First-principles data

1. NbRh intermetallic (Pmma): r2SCAN atomic volume 15.6 Å3/atom [measured: NbRh (P4/mmm): volume 15.38 Å³/atom (diffraction)]
2. FeCoGa intermetallic (I4mm): r2SCAN (remark: doubtful) atomic volume 12.2 Å3/atom
3. Pb₄ZnS₄Se (R3m): HSE06 atomic volume 25.3 Å3/atom
4. ScInCS (P2/m): PET-MAD-S 1.6 (machine-learned potential) atomic volume 16.0 Å3/atom